Experiment gives unstrained NiPt (disordered, Fm-3m) a saturation moment per atom of 0.25 μB (disordered, vibrating sample magnetometer). According to PBE, intermetallic NiPt in R-3m (+2% (0001) biaxial strain) has a net spin moment of 0.5 μB per atom.
At the PBEsol level, the manganese vanadium phosphide MnVP₂ in P-3m1 shows a net spin moment of 0.4 μB per atom.
According to vdW-DF-cx, RbCuVN2 in P-4m2 has a net spin moment of 0.2 μB per atom.
When Fe0.5Pd0.5 (alloy, Fm-3m) is measured, the saturation moment per atom is 1.604 μB. According to r²SCAN, intermetallic FePd in R-3m has a net spin moment of 1.7 μB per atom.
At the PBE+U level, the indium iron oxide In₄Fe₂O₉ in Pbam shows a net spin moment of 0.0 μB per atom.
At the PBE+U level, YMn4Pd3O12 in Im-3 shows a net spin moment of 0.7 μB per atom.
Experiment gives Mn3AlC (Pm-3m) a saturation moment per atom of 0.726 μB (powder, 77 K, Faraday balance). At the PBEsol level, Mn3AlC in Pm-3m (spins alternating (111) planes) shows a net spin moment of 0.0 μB per atom.
At the LDA level, intermetallic RuFe₃Sn₄ in R3 shows a net spin moment of 0.5 μB per atom.
At the WC level, intermetallic Fe₂CoNi in P4/mmm shows a net spin moment of 2.0 μB per atom.
According to r²SCAN, siderite (FeCO3) in R-3c (+3% uniaxial strain along [1-100]) has a net spin moment of 0.8 μB per atom.
As measured, unstrained Fe0.6Ni0.4 (alloy, Fm-3m) has a saturation moment per atom of 1.82 μB. At the PBEsol level, Fe3Ni2 in C2/m (+2.4% biaxial strain in the (100) plane) shows a net spin moment of 1.8 μB per atom.
At the r²SCAN level, intermetallic RuCoPtAl₃ in P4mm shows a net spin moment of 0.1 μB per atom.
At the SCAN level, the hafnium titanium vanadium oxide HfTi₂VO₈ in Cmmm (+1.6% (010) biaxial strain) shows a net spin moment of 0.1 μB per atom.
At the PBE level, Co4GeSn in P-6m2 shows a net spin moment of 0.3 μB per atom.
According to PBEsol, intermetallic PrZn₅ in P6/mmm has a net spin moment of 0.4 μB per atom.
At the PBEsol level, the lithium iron hafnium oxide LiFeHf₂O₆ in Amm2 (remark: not the ground state) shows a net spin moment of 0.5 μB per atom.
At the LDA level, the chromium vanadium oxide CrVO₃ in R3c (shear strain of +1.5% between the [1-100] and [11-20] directions) shows a net spin moment of 0.2 μB per atom.
According to r²SCAN, the rubidium cobalt rhenium oxide RbCoRe₂O₈ in P-3m1 has a net spin moment of 0.0 μB per atom.
At the PBE+U level, the rubidium cobalt oxide Rb₃Co₂O₄ in Cmcm shows a net spin moment of 0.3 μB per atom.
According to r²SCAN, Nd₂O₂Se in P-3m1 (+2% (0001) biaxial strain, out-of-plane dimension fixed) has a net spin moment of 1.2 μB per atom.
At the PBEsol level, the tantalum chromium nitride Ta₂CrN₃ in P-62m (at p = 9 GPa) shows a net spin moment of 0.2 μB per atom.
According to r²SCAN, a freestanding sheet of vanadium selenide VSe₂ (remark: doubtful) has a net spin moment of 0.4 μB per atom.
At the r²SCAN level, Ti4CoNiCu2 in P4mm (+3.6% biaxial strain in the (110) plane) shows a net spin moment of 0.2 μB per atom.
At the PW91+U level, CuBaF₂Cl₂ in R-3m shows a net spin moment of 0.2 μB per atom.